formula	space group	system	method	remark	result	measured
MgSn3O4	Amm2	-	LDA	-	volume 16.5 Å³ per atom	-
monoclinic HfZrNbS6	Cm, no. 8	-	PBE	doubtful: it includes the strain energy of another functional's geometry	formation energy -1.33 eV per atom	-
monoclinic ordered Zr0.5Ti0.5GeSi(100) surface	C2, no. 5	slab thickness = 4.4 Å	r2SCAN	-	work function 3.99 eV	-
monoclinic ordered Sc0.6Al0.2In0.2N	Cm, no. 8	-	B3LYP	doubtful: it includes the strain energy of another functional's geometry	energy of mixing from Sc3In2N5 and Sc3Al2N5 in the C2/m structure 28.09 meV/atom	-
monoclinic In3Sn(010) surface	Cm, no. 8	slab thickness = 8.3 Å	r2SCAN+D3(BJ)+SOC	-	density of states within about 0.2 eV of the Fermi level 0.223 states/eV per atom	-
trigonal ordered SnSi1.5Ge0.5C2	P3m1, no. 156	neutral point defect Ge_{C} (next to 1 Si), 40-site supercell	r2SCAN	-	density of states within about 0.4 eV of the Fermi level 0.074 states/eV per atom	-
orthorhombic ZrSnGe2O8	C222, no. 21	-	HSE06@PBE	-	computed band gap 3.81 eV	-
Cd2GeSiO6	P21/c	-	r2SCAN	-	mean distance from Cd to its 4 nearest neighbours 2.286 Å	-
rhombohedral NaMoO2(11-20) surface	R-3m, no. 166	slab thickness = 5.6 Å	PBEsol	-	ionization energy 2.08 eV	-
alpha-iron	-	point defect Mn_{Fe}, 1 in every 32 substituted	PBEsol	-	density of states within about 0.4 eV of the Fermi level 0.952 states/eV per atom; spin polarisation near the Fermi level 36.72 %; net spin moment of the cell 66.11 μB; largest spin moment on one atom 2.293 μB	-
alpha-quartz silicon dioxide(0001) surface	P3221, no. 154	slab thickness = 9.2 Å	vdW-DF	-	computed smallest direct gap 3.668 eV	bulk SiO2 (P42/mnm): optical gap = 8.75 eV (single crystal, 290 K, optical absorption threshold)
silver subfluoride (Ag2F)	-	point defect Na_{Ag}, dopant: Na, 25%	PBE	-	density of states within about 0.4 eV of the Fermi level 0.123 states/eV per atom	-
3R-niobium diselenide	-	2D form, 4-layer-thick film	PBE+D3(BJ)	-	density of states within about 0.2 eV of the Fermi level 0.877 states/eV per atom	-
trigonal ZrSn2SSe5	P3m1, no. 156	point defect Bi_{Sn} (site 2 of 2), 1 in every 8 substituted	PBE+D3(BJ)	-	computed gap between filled and empty levels 0.000 eV	-
cubic silver(I) oxide(111) surface	Pn-3m, no. 224	slab thickness = 8.2 Å	PBEsol	-	surface energy 0.60 J/m²	-
monoclinic SiS2O6	P21/c, no. 14	-	SevenNet-l3i5 (machine-learned potential)	-	bulk modulus 38 GPa	-